Computed values

Q: What does r2SCAN+D3(BJ) give for Bi3SbTe6 (space group Pm) (-2.4% uniaxial strain along [100])?
A: The a is 7.384 Å, the b lattice parameter is 4.392 Å, the lattice parameter c is 10.79 Å, the crystallographic density Dx is 7.353 g/cc, the avg. NN distance rNN is 3.048 Å and the smallest first-neighbour distance of antimony is 2.941 Å.

Q: What does PBE+U give for tetragonal Co4GdAs2 (space group P42/mnm)?
A: The a is 7.297 Å and the lattice parameter c is 3.704 Å.

Q: What does PBE give for tetragonal elemental iron (Fe) (space group I4/mmm)?
A: The a is 2.429 Å, the lattice parameter c is 3.695 Å, the crystallographic density Dx is 8.510 g/cc and the avg. NN distance rNN is 2.429 Å.
When Fe (Im-3m) is measured, the density is 7.874 g/cm³ (at STP).

Task: estimate the PBEsol result for monoclinic MgSnO2 (space group P21/m) ((001) biaxial strain, ε = -1%).
Answer: a 4.930 Å, b lattice parameter 3.481 Å, lattice parameter c 7.498 Å, crystallographic density Dx 4.634 g/cc, avg. NN distance rNN 2.035 Å and smallest first-neighbour distance of tin 2.134 Å

Task: estimate the r2SCAN result for tetragonal Ti2CaSrO6 (space group I-42m) ((001) biaxial strain, ε = -1.2%).
Answer: a 5.367 Å, lattice parameter c 7.895 Å, crystallographic density Dx 4.665 g/cc, avg. NN distance rNN 2.055 Å, smallest first-neighbour distance of oxygen 1.936 Å and longest O–neighbour distance in the first coordination sphere 1.974 Å

Q: What does r2SCAN give for orthorhombic Nb2TaZrN4 (space group Pmm2) ((001) biaxial strain, ε = -2%)?
A: The a is 2.952 Å, the b lattice parameter is 5.459 Å, the lattice parameter c is 5.296 Å, the crystallographic density Dx is 10.00 g/cc, the avg. NN distance rNN is 2.187 Å and the smallest first-neighbour distance of tantalum is 2.197 Å.

Q: What does r2SCAN give for InSc3N4 (space group Pmm2) (+3% biaxial strain in the (001) plane)?
A: The a is 3.838 Å, the b lattice parameter is 4.689 Å, the lattice parameter c is 6.242 Å, the crystallographic density Dx is 4.519 g/cc, the avg. NN distance rNN is 2.127 Å and the smallest first-neighbour distance of scandium is 2.084 Å.

Q: What does PBE give for rhombohedral NbTaLiAgO6 (space group R3) (uniaxial strain ε = +2% along [0001])?
A: The a is 5.404 Å, the lattice parameter c is 14.34 Å, the crystallographic density Dx is 6.657 g/cc, the avg. NN distance rNN is 1.975 Å, the smallest first-neighbour distance of lithium is 2.140 Å and the longest Li–neighbour distance in the first coordination sphere is 2.336 Å.

Task: estimate the PBEsol result for tetragonal In2PAs (space group P-4m2).
Answer: a 4.233 Å, lattice parameter c 11.94 Å, crystallographic density Dx 5.210 g/cc and avg. NN distance rNN 2.582 Å

Q: What does PBE give for Ti2CN (space group P-3m1) (+1.5% uniaxial strain along [0001])?
A: The a is 2.982 Å, the lattice parameter c is 5.217 Å, the crystallographic density Dx is 5.030 g/cc, the avg. NN distance rNN is 2.154 Å, the smallest first-neighbour distance of nitrogen is 2.172 Å and the longest N–neighbour distance in the first coordination sphere is 2.172 Å.

Q: What does PBEsol give for hexagonal ZrHfN2 (space group P-6m2) ((0001) biaxial strain, ε = -1%)?
A: The a is 3.110 Å, the lattice parameter c is 5.440 Å, the crystallographic density Dx is 10.85 g/cc, the avg. NN distance rNN is 2.246 Å, the smallest first-neighbour distance of zirconium is 2.267 Å and the longest Zr–neighbour distance in the first coordination sphere is 2.267 Å.

Task: estimate the PBE result for rhombohedral Al2PSb (space group R3m) (uniaxial strain ε = -1% along [0001]).
Answer: a 4.149 Å, lattice parameter c 20.20 Å, crystallographic density Dx 3.420 g/cc, avg. NN distance rNN 2.462 Å, smallest first-neighbour distance of antimony 2.605 Å and longest Sb–neighbour distance in the first coordination sphere 2.664 Å

Q: What does PBEsol give for orthorhombic In2TeS (space group Fmmm) (under an applied pressure of 2 GPa)?
A: The a is 6.889 Å, the b lattice parameter is 11.02 Å, the lattice parameter c is 10.93 Å, the crystallographic density Dx is 6.234 g/cc, the avg. NN distance rNN is 2.780 Å and the smallest first-neighbour distance of tellurium is 2.806 Å.

Q: What does LDA give for hexagonal close-packed thulium?
A: The a is 3.410 Å, the lattice parameter c is 5.601 Å, the crystallographic density Dx is 9.945 g/cc, the avg. NN distance rNN is 3.410 Å, the smallest first-neighbour distance of thulium is 3.410 Å and the longest Tm–neighbour distance in the first coordination sphere is 3.423 Å.
Experimentally, it has a = 3.538, c = 5.554 Å (α, 298 K) and a density of 9.32 g/cm³ (hcp, 298 K).

Task: estimate the PBE result for orthorhombic TiZrHf2O8 (space group Cmm2).
Answer: a 6.799 Å, b lattice parameter 6.821 Å, lattice parameter c 6.353 Å, crystallographic density Dx 7.034 g/cc, avg. NN distance rNN 2.034 Å and smallest first-neighbour distance of hafnium 2.073 Å

Q: What does r2SCAN give for monoclinic NbTa5 (space group P2/m)?
A: The a is 2.866 Å, the b lattice parameter is 4.677 Å, the lattice parameter c is 8.103 Å, the crystallographic density Dx is 15.26 g/cc, the avg. NN distance rNN is 2.850 Å and the angle β between the conventional lattice vectors a and c is 90.11 degrees.

Q: What does PBEsol give for 4H-metallic silver (space group P63/mmc)?
A: The a is 2.868 Å, the lattice parameter c is 9.355 Å, the crystallographic density Dx is 10.75 g/cc and the avg. NN distance rNN is 2.866 Å.
In experiments on Ag (P63/mmc), a = 2.886, c = 10 Å (diffraction). In experiments on Ag (Fm-3m), the density is 10490 kg/m³ (>99% pure).

Q: What does PBEsol give for trigonal GaLuO3 (space group P3m1) (remark: doubtful)?
A: The a is 3.303 Å, the lattice parameter c is 6.315 Å and the avg. NN distance rNN is 1.967 Å.

Q: What does PBE+D3(BJ) give for Pt3Se4S2 (space group R3) (-1% biaxial strain in the (0001) plane)?
A: The a is 6.357 Å, the lattice parameter c is 14.57 Å, the crystallographic density Dx is 9.434 g/cc, the avg. NN distance rNN is 2.455 Å, the smallest first-neighbour distance of platinum is 2.418 Å and the longest Pt–neighbour distance in the first coordination sphere is 2.518 Å.

Task: estimate the PBE result for Ba2TiSnO6 (space group P4/mmm) (-0.75% biaxial strain in the (001) plane).
Answer: a 5.759 Å, lattice parameter c 4.148 Å, crystallographic density Dx 6.484 g/cc, avg. NN distance rNN 2.188 Å, smallest first-neighbour distance of tin 2.074 Å and longest Sn–neighbour distance in the first coordination sphere 2.093 Å

Q: What does r2SCAN give for trigonal NbTaVC3 (space group P3m1)?
A: The a is 3.107 Å, the lattice parameter c is 7.529 Å, the crystallographic density Dx is 9.522 g/cc and the avg. NN distance rNN is 2.170 Å.

Q: What does PBEsol give for monoclinic AlInN2 (space group Cm) ((001) biaxial strain, ε = +1.6%)?
A: The a is 12.37 Å, the b lattice parameter is 3.357 Å, the lattice parameter c is 7.822 Å, the crystallographic density Dx is 5.397 g/cc, the avg. NN distance rNN is 1.968 Å and the smallest first-neighbour distance of aluminum is 1.853 Å.

Q: What does r2SCAN give for hexagonal vanadium diboride (under an applied pressure of 16 GPa)?
A: The a is 2.945 Å, the lattice parameter c is 2.953 Å, the crystallographic density Dx is 5.431 g/cc, the avg. NN distance rNN is 1.884 Å and the average distance from the V site to its 12 nearest neighbors is 2.252 Å.
Experiment gives VB2 (P6/mmm) at ambient pressure a = 3.006, c = 3.056 Å. Experiment gives VB2 (hexagonal, P6/mmm) at ambient pressure a density of 5.1 g/cm³ (theoretical density).

Task: estimate the PBEsol result for monoclinic Nb2TiHfN4 (space group P2/m) (uniaxial strain ε = +1% along [010]).
Answer: a 5.317 Å, b lattice parameter 3.117 Å, lattice parameter c 5.367 Å, crystallographic density Dx 9.278 g/cc, avg. NN distance rNN 2.162 Å and smallest first-neighbour distance of niobium 2.187 Å